| crystal | symmetry | case | method | remark | result | experiment |
|---|---|---|---|---|---|---|
| amorphous In-Ga oxide (In:Ga = 3:1) | - | metal atom (of those within 4 Å) whose 1s level changes most at an O vacancy (charge +2) | r2SCAN ΔSCF | not checked against measurements; a learned potential made the glass; some sites include a lasting rearrangement of the glass | scatter (1σ) of the core-level Ga 2p binding-energy shift (over 4 sites where that is Ga) 0.47 eV; scatter (1σ) of the core-level In 3d binding-energy shift (over 12 sites where that is In) 0.26 eV | - |
| the gas-phase dissociative ionization e⁻ + SnH(NMe2)2 → Sn(NMe2)2 + H⁺ + 2 e⁻ | - | - | PBE0-D3(BJ)//ωB97X-D3(BJ) | not checked against measurements | thermochemical threshold energy at 0 K 14.83 eV | - |
| the gas-phase ligand exchange AlH(CH3)2 + SiH2Cl2 → AlH2(CH3) + SiHCl2CH3 | - | - | ωB97M-V//ωB97X-D3(BJ) | not checked against measurements | reaction enthalpy at 298 K -15.5 kJ/mol; Gibbs energy of reaction at 100 °C and 1 bar -13.9 kJ/mol; Gibbs energy of reaction at 200 °C and 1 bar -13.9 kJ/mol; Gibbs energy of reaction at 300 °C and 1 bar -14.0 kJ/mol; Gibbs energy of reaction at 400 °C and 1 bar -14.2 kJ/mol | - |
| rhodium in place of an tungsten atom in amorphous Ni55W45 | - | mean of the per-site values | RPBE on r2SCAN geometries | not checked against measurements; a learned potential made the glass; only 1 site gave a value; sites were chosen for an easy hop of the host's atom | binding energy to a neighbouring W vacancy (positive if they attract) 0.11 eV; barrier to hop into a neighbouring W vacancy 0.55 eV | - |
| reaction Mo((CH3)3CNH)N* → Mo((CH3)3CN)N* + H* on Mo/N-terminated β-Mo2N(001) | - | - | harmonic transition-state theory on rev-vdW-DF2 | this method missed its lab check on barriers | log10 of the forward rate constant in s⁻¹ (200 °C) 3.7; log10 of the forward rate constant in s⁻¹ (300 °C) 5.4; log10 of the forward rate constant in s⁻¹ (400 °C) 6.5 | - |
| amorphous InGaZnO4 with a low mass density of 4.75 g cm⁻³ | - | O atom (of a hydroxyl; neighbours Zn at 2.11 Å (which has 4 O), In at 2.24 Å (5 O), Zn at 2.25 Å (4 O); H at 0.975 Å; 0.98 Å from the defect) at interstitial H (charge +1; as a hydroxyl; nearest metals Zn at 2.4 Å, Zn at 2.4 Å, Ga at 2.7 Å, In at 2.9 Å and Zn at 3.4 Å), smeared by 1 eV, energy axis anchored to the peak position measured for ZnO | r2SCAN with a full core hole | not checked against measurements; a learned potential made the glass | peak cross-section of the O K-edge absorption (1st of 2 peaks) 1.27 Mb; peak cross-section of the O K-edge absorption (2nd of 2 peaks) 0.96 Mb | - |
| the gas-phase dissociative electron attachment e⁻ + VO(NH2) → VO + NH2⁻ | - | - | CCSD(T)//ωB97X-D3(BJ) | not checked against measurements; some of this molecule's thresholds have a large triples correction | thermochemical threshold energy at 0 K 2.68 eV | - |
| a-SiO2 with an OH site density of 4.1 sites/nm² | - | reaction OH* + MeSO3H → O3SMe* + H2O (MeSO3H = methanesulfonic acid), supercell area of 1.45 nm² | rev-vdW-DF2//r2SCAN+rVV10 | r2SCAN+rVV10 missed its lab check on barriers; one patch of a glass that a learned potential made; the slab has a lower form | activation barrier (from the adsorbed state) 0.70 eV; transition-state energy (relative to the separated reactants) -0.46 eV | - |
| oxygen adatom on the (111) face of NiSi with both nickel and silicon in the terminating layer | - | - | rev-vdW-DF2 | this method missed its lab check | formation energy (against H2O(g) and H2(g)) -1.29 eV | - |
| organosilicate glass (SiCOH) with one methyl group to each Si (modelled as Si22C22O33H66) | - | one Ne atom, at one cell's bottleneck, centred 1.28 Å from the nearest atom of the undisturbed glass, closest contact Ne to H 2.22 Å | rev-vdW-DF2 on r2SCAN+rVV10 geometries | not checked against measurements; the glass is a bond-switching model | barrier to permeation (highest point of the easiest path through the glass, relative to the free gas) 0.34 eV; barrier to diffusion (highest point of the easiest path through the glass, relative to the lowest site) 0.41 eV | - |
| amorphous oxide of Ga and Zn in the atomic ratio 1:5 | - | O atom (neighbours Zn at 1.92 Å (which has 3 O), Zn at 1.94 Å (4 O), Zn at 2.00 Å (4 O), Zn at 2.15 Å (5 O); 3.61 Å from the defect) at an O vacancy (charge +1; the missing O was bonded to 5 Zn; nearest metals Zn at 2.2 Å, Zn at 2.2 Å, Zn at 2.3 Å, Zn at 2.4 Å and Zn at 2.7 Å) | HSE06 on r2SCAN geometries | not checked against measurements; a learned potential made the glass; it may ionize in a larger cell; this form is never the stable one in HSE06 | isotropic ¹⁷O hyperfine coupling -39.7 MHz; principal ¹⁷O hyperfine value (smallest in size) -30.2 MHz; principal ¹⁷O hyperfine value (middle in size) -30.5 MHz; principal ¹⁷O hyperfine value (largest in size) -58.4 MHz | - |
| Si-terminated PtSi(011) slab (axes b < a < c) carrying adsorbed SiCl | - | - | RPBE//rev-vdW-DF2 | the same calculation in rev-vdW-DF2 missed its lab check; some starts fell apart, so it may be short-lived | formation energy (against SiH4(g), HCl(g) and H2(g)) -0.71 eV | - |
| Mo | Im-3m, cubic | tungsten diffusion by exchange with a vacancy, replacing molybdenum, with a molybdenum-site vacancy as its partner | optB86b-vdW on r2SCAN geometries | the same calculation in r2SCAN missed its lab check on differences between solutes | activation energy of diffusion with equilibrium vacancies 4.32 eV; activation energy of diffusion at a fixed vacancy concentration 1.42 eV | - |
| wurtzite Ga0.75Sc0.25N with 50% Al on the cation sublattice | - | zero external stress, random alloy modelled by one Al24Sc12Ga12N48 SQS | r²SCAN | the same calculation in r2SCAN+rVV10 missed its lab check | optical permittivity perpendicular to c 5.06; optical permittivity along c 5.24 | - |
| clean W(110) compared with amorphous SiO2 with an OH density of 4.1 nm⁻² | - | initial uptake of tetrakis(dimethylamido)zirconium after the inhibitor acetic acid (100 Pa; a layer with a one-molecule gap in each cell wherever it stays), precursor gas at 10 Pa | transition-state theory on r2SCAN+rVV10 (no better than guessing on published processes) | this method missed its lab check on sticking probabilities; first steps on ideal surfaces, not a film's selectivity; one patch of a glass that a learned potential made; the slab has a lower form; this approach missed its lab check on selectivity; uptake on SiO2 is rough; uptake on W(110) is rough | log10 of the uptake rate on W(110) over that on SiO2 (150 °C) -27.0; log10 of the uptake rate on W(110) over that on SiO2 (250 °C) -22.9 | - |
| pristine W(110) | - | reaction thiophene → C4H3S* + H* (by C-H scission), supercell area of 1.13 nm² | RPBE//r2SCAN+rVV10 | not checked against measurements | reaction energy (from the separated reactants to the adsorbed products) -1.40 eV | - |
| V_O near the a-SiO2/a-InGaZnO4 interface, model 2 | - | 6.6 Å into the amorphous InGaZnO4 from interface 1, total charge 0, reaction: the O vacancy + H2 → 2 H on its cations | r²SCAN | one path at one site in one model; only H's modes are counted; not checked against measurements | zero-point correction to the forward barrier (with hydrogen) -0.066 eV; zero-point correction to the forward barrier (with deuterium) -0.047 eV; zero-point correction to the reverse barrier (with hydrogen) -0.040 eV; zero-point correction to the reverse barrier (with deuterium) -0.028 eV; zero-point correction to the reaction energy (with hydrogen) -0.027 eV; zero-point correction to the reaction energy (with deuterium) -0.019 eV | - |
| Ca-substituted polar orthorhombic Hf0.5Zr0.5O2 with Ca on 3.12% of cation sites and 1.56% of the O sites vacant to compensate it | - | (001) epitaxial film, +3% biaxial strain, alloy modeled by one Zr16Hf15CaO63 SQS | r2SCAN+rVV10 | not checked against measurements | lattice constant a 5.411 Å; lattice constant b 5.196 Å; lattice constant c 5.001 Å | - |
| gas-phase dissociation HfCl4(NCMe)⁺ → HfCl4 + MeCN⁺ | - | NCMe: acetonitrile | ωB97M-V//ωB97X-D3(BJ) | not checked against measurements | dissociation energy at 0 K 2.95 eV | - |
| gas-phase reaction SiH4 → SiH2 + H2 | - | - | optB88-vdW//PBE0-D3(BJ) | the same calculation in ωB97M-V missed its lab check on main-group barriers; the saddle lies below the separated products | activation enthalpy at 298 K (one step) 215.0 kJ/mol | - |
| gaseous BMe2(StBu)⁻ | - | doublet, anion of: (tert-butanethiolato)dimethylborane | ωB97X-D3(BJ) | the ion is at best metastable | B-C distance (center to ligand) 1.613 Å; B-S distance 1.861 Å; C-B-C angle 117 degrees; smallest C-B-S angle 119 degrees; largest C-B-S angle 120 degrees | - |
| bare Mo(110) versus amorphous Si3N4 with 4.3 NH2 and 4.3 NH per nm² | - | initial uptake of MoO2Br2 after the inhibitor (dimethylamino)trimethylsilane (100 Pa; a layer with a one-molecule gap in each cell wherever it stays), precursor at 10 Pa | transition-state theory on optB88-vdW//r2SCAN+rVV10 (no better than guessing on published processes) | r2SCAN+rVV10 missed its lab check on sticking probabilities; first steps on ideal surfaces, not a film's selectivity; one patch of a glass that a learned potential made; the slab has a lower form; this approach missed its lab check on selectivity; uptake on Mo(110) may be too high | log10 of the uptake rate on Mo(110) over that on Si3N4 (250 °C) 0.0; log10 of the uptake rate on Mo(110) over that on Si3N4 (400 °C) 0.0; log10 of the uptake rate on Mo(110) over that on Si3N4 (550 °C) 0.1 | - |
| Al7BN8 | Cm | Ti on Al's site, an ordered alloy, on the 4b site with 4 N neighbours at a mean 1.90 Å | r²SCAN | the spin is unsure | unpaired electrons (charge +1) 0.0; unpaired electrons (charge 0) 1; unpaired electrons (charge -2) 1; local moment on the Ti atom (charge 0, in its PAW sphere) 0.70 μB; local moment on the Ti atom (charge -2, in its PAW sphere) 0.72 μB | - |
| bare TiN(100) surface | - | reaction RuO4 → RuO3* + O* at a full inhibitor layer of butanethiol (bound by BuSH → C4H9S* + ½ H2; 5.6 per nm²), supercell area of 1.78 nm² | optB88-vdW//r2SCAN+rVV10 | not checked against measurements; a surface atom is drawn up, over an unknown barrier; from a constrained structure, not a true saddle; other bonds change too; the inhibitors move aside, over an unknown barrier; the reference layer relaxed to a lower form; the top may be a constrained point on the way into the layer | transition-state energy (relative to the separated reactants) 0.85 eV; shift of the transition-state energy by the inhibitor (inhibited less uninhibited surface, each at its best site) 6.92 eV | - |
| SiH3F_ads → SiH2F_ads + H_ads on silicon-terminated Mo3Si(110) | - | - | rev-vdW-DF2 | not checked against measurements | reaction energy (each species adsorbed separately) 0.34 eV | - |
| SiO2 on (001)-oriented Si | - | O atom (bonded to 2 Si at 1.62 Å with an angle of 132°; 3.8 Å from the defect's centre; 3.0 Å into the amorphous SiO2 from the interface) at a Si dangling bond (backed by three Si, a model of the Pb1 centre) with added Cl (charge 0; at the interface) in a stack | PBEsol ΔSCF on HSE06 geometries | atoms' shifts narrowly missed their lab check; one small model of the interface | core-level O 1s binding-energy shift (relative to the same atom without the defect) -0.14 eV; initial-state part of the O 1s shift (relative to the same atom without the defect) -0.10 eV; final-state (screening) part of the O 1s shift (relative to the same atom without the defect) -0.04 eV | - |
| CNH2 on Rh(111) | - | - | rev-vdW-DF2 | this method missed its lab check | formation energy (against CH4(g), NH3(g) and H2(g)) 0.58 eV | - |
| hexagonal GaN | - | B_Ga–Va_Ga pair, spin state with total moment 2 μB for defect charge -1 and 1 μB for defect charge -2 | r²SCAN | this method missed its lab check | transition level above valence band (-1/-2) 1.36 eV; transition level below conduction band (-1/-2) 1.00 eV | - |
| MnP-type IrSi | - | - | RPBE//rev-vdW-DF2 | has imaginary modes | formation energy -0.67 eV per atom | formation enthalpy = -129 kJ/mol |
| a parallel bilayer of MgCl2 on H-MoTe2 midway between AbA BcA and AbA CaB stacking | - | sites lettered from the bottom, anions in capitals, strained to a common lattice | HSE06-D3(BJ) on r2SCAN+rVV10 geometries | not checked against measurements | electrostatic potential step (vacuum above minus below) 129.2 mV | - |
| theta-Al2Cu | I4/mcm, tetragonal | Ni_Al | GGA-PBEsol | not checked against measurements | change in formation energy at a hydrostatic volume change of -1.5% -76 meV; change in formation energy at a hydrostatic volume change of +1.5% 74 meV; change in formation energy at +2% biaxial strain in the (001) plane -12 meV; change in formation energy at -1% strain under uniaxial stress along [100] -10 meV; change in formation energy at +1% strain under uniaxial stress along [100] 1 meV | - |
| Si(001)-2x1:Cl | - | reaction SiH3(g) + Cl* → SiH3Cl(g) (abstraction by a radical) at a surface Si atom, surface supercell of 2.36 nm² | HSE06-D3(BJ)//r2SCAN+rVV10 | not checked against measurements | adsorption energy before reaction (negative if bound) -0.18 eV; reaction energy (from the separated reactants to the separated products) -0.50 eV; reaction energy (from the separated reactants to the adsorbed products, before desorption) -0.84 eV; desorption energy of the gaseous product 0.33 eV | - |